Benchmark for CsCl-type PrZn

Volume. Calculations give 25.66 Å³/atom with DFT-PBE and 25.32 Å³/atom with DFT-r2SCAN. Measurements give 25.16 Å³/atom (diffraction).